Computed values

Formula  Symmetry  Case  measured  Theory  Remark  Result
IrPtCu₉Al  Imm2, No. 44  -  -  LDA  -  formation energy -0.07 eV per atom
CaMgTi2P4  P4/mmm  -  -  WC  -  density of states within about 0.2 eV of the Fermi level 0.335 states/eV per atom
TaMoS₂Se₂  P3m1, No. 156  -  -  PBE+D3(BJ)  -  density of states at the Fermi level 0.493 states/eV per atom
La2PtVO6  P4/mmm  -  -  PBEsol  -  density of states within about 0.2 eV of the Fermi level 0.473 states/eV per atom; spin polarisation near the Fermi level 72.12 %
β-quartz SiO₂  -  under biaxial strain of +2% in the (101̄0) plane, other dimensions fixed  SiO2 (amorphous): electron mass 0.5 m_e (film, tunnelling effective mass, thermally grown thin oxide, Fowler-Nordheim tunnelling)  SCAN  -  mean electron effective mass 0.52 electron masses
TiSiO₄  P3̄m1, No. 164  P = 8 GPa  -  PBE  -  hole mass (harmonic mean over directions) 1.107 m_e
HfV₂Si₃C₆  P31m, No. 157  -  -  PBE  -  volume 11.7 Å³ per atom
WRu₃O₈  Pmmm, No. 47  -  -  TPSS  -  density of states within about 0.4 eV of the Fermi level 0.715 states/eV per atom
BaK₂S₂  P3̄m1, No. 164  using the BaAg₂S₂ cell parameters  -  PBE0  -  calculated smallest direct gap 4.243 eV
LiBiO₂  P6₃/mmc, No. 194  -  LiBiO2 (Ibam): volume 14.51 Å³/atom (diffraction)  PBE  -  volume 17.3 Å³ per atom
Mo₂S₂SeTe  -  2D form  -  RPBE  doubtful  electron affinity 3.40 eV
AlN  F-43m  at 3 GPa  AlN (F-43m): smallest direct gap 5.93 eV (film, spectroscopic ellipsometry)  B3LYP  -  calculated smallest direct gap 6.100 eV
zinc-blende GaP  -  -  volume 20.24 Å³/atom (diffraction)  CHGNet 0.3.0+D3(BJ) (machine-learned potential)  -  volume 20.1 Å³ per atom
wurtzite CrSe  -  -  CrSe (P63/mmc): volume 17.97 Å³/atom (diffraction)  PBE  -  volume 24.5 Å³ per atom
CaBaZr2O6  Amm2  -  -  WC  doubtful: it includes the strain energy of another functional's geometry  energy relative to the P4/mmm structure -34.79 meV/atom
AgInSn₂  P6̄m2, No. 187  -  -  PET-OMat-S (machine-learned potential)  -  volume 27.0 Å³ per atom